DFT results

At the DFT-PBEsol level, ZnInAlSe3Te [P1] shows an electron effective mass of 0.13 m_0.
At the DFT-PBEsol level, ZnS [P3m1] ((10-10) plane strained biaxially by -1.5%) (remark: without LO-TO splitting) shows a highest-frequency Γ mode without LO–TO splitting of 347 cm⁻¹. When unstrained ZnS (F-43m) is measured, the highest zone-centre phonon is 277 cm⁻¹ (Raman scattering at room temperature).
At the DFT-HSE06 level, Sc4Pt3 [R-3m] (remark: doubtful: it includes the strain energy of another functional's geometry) shows an E_f of -1.29 eV per atom.
According to DFT-PBEsol, LaIr2B2 [Fddd] has an average volume per atom of 15.0 A^3/atom.
At the DFT-r2SCAN level, Al2GeSe [I-42d] shows a lowest optical-branch frequency at the BZ center (negative for an imaginary mode) of 93.74 cm⁻¹, a lattice thermal conductivity at 300 K, averaged over x, y and z of 22.55 W/mK, a κ_lat ⊥ c at 300 K of 22.73 W/mK, a c-axis lattice thermal conductivity at 300 K of 22.19 W/mK and an orientation-averaged phonon thermal conductivity at 300 K for isotopically pure material of 24.07 W/mK.
At the DFT-PBEsol level, PtPd2NiGe2 [P-4m2] shows a lowest optical-branch frequency at the BZ center (negative for an imaginary mode) of 77.31 cm⁻¹, a basal-plane resistivity due to electron-phonon scattering at 300 K of 25.34 μΩ cm, a ρph(300 K) along c of 34.48 μΩ cm, an EPC constant λ of 0.199 and an electron mean free path at 300 K of 15.08 nm.
According to DFT-r2SCAN, Hf5Cd [P4/mmm] (-1% [100] uniaxial strain) has a lowest optical-branch frequency at the BZ center (negative for an imaginary mode) of 53.27 cm⁻¹.
At the MACE-MPA-0 (machine-learned potential) level, ZrVCr4 [F-43m] shows an average volume per atom of 14.0 A^3/atom.
At the DFT-r2SCAN level, In4AuSb5 [Imm2] (on the lattice of In4GaSb5) shows a near-Fermi-level density of states (DOS, window half-width ≈ 0.2 eV) of 0.481 states/eV per atom.
At the AK13 level, Na2MgHgF6 [R3] shows a one-third of the trace of the high-frequency dielectric tensor of 2.017, a polarization-averaged long-wavelength refractive index of 1.420 and a birefringence (ne − no) of -0.006.
According to DFT-HSE06, CaAl2Sb2 [R-3m] has a calculated lowest direct band-gap energy E_dir of 1.194 eV.
At the TM level, CsCl-type FeSi (at a pressure of 3 GPa) shows an average volume per atom of 10.1 A^3/atom.
According to DFT-PBEsol, MgHgZn2Te4 [I-4] (remark: doubtful) has a one-third of the trace of the high-frequency dielectric tensor of 9.269, a lattice thermal conductivity at 300 K, averaged over x, y and z of 2.605 W/mK, a κ_lat ⊥ c at 300 K of 2.752 W/mK, a c-axis lattice thermal conductivity at 300 K of 2.312 W/mK, an orientation-averaged phonon thermal conductivity at 300 K for isotopically pure material of 2.637 W/mK and a polarization-averaged long-wavelength refractive index of 3.044.
At the DFT-r2SCAN level, Pd5ZnP [P4/mmm] shows an E_f of -0.52 eV per atom.
At the DFT-r2SCAN level, Zr2AgAuZn2 [P-6m2] (at 7.5 GPa) (remark: without LO-TO splitting) shows a highest-frequency Γ mode without LO–TO splitting of 246 cm⁻¹.
At the PBEsol+SOC level, CaCoSn [P4/nmm] shows a near-Fermi-level density of states (DOS, window half-width ≈ 0.2 eV) of 0.725 states/eV per atom, a largest local magnetic moment (spin contribution) of 0.752 Bohr magnetons and a magnitude of the largest atomic orbital magnetic moment of 0.054 Bohr magnetons.